Computed values

We ran GGA-PBE on TaNbS5 (Imma) and found that its volume per atom is 25 Å3/atom. We ran GGA-PBEsol on BaNCSCl (P2₁/m) and found that its volume per atom is 22 Å3/atom. In the lab, it shows a volume of 23.32 Å³/atom (diffraction).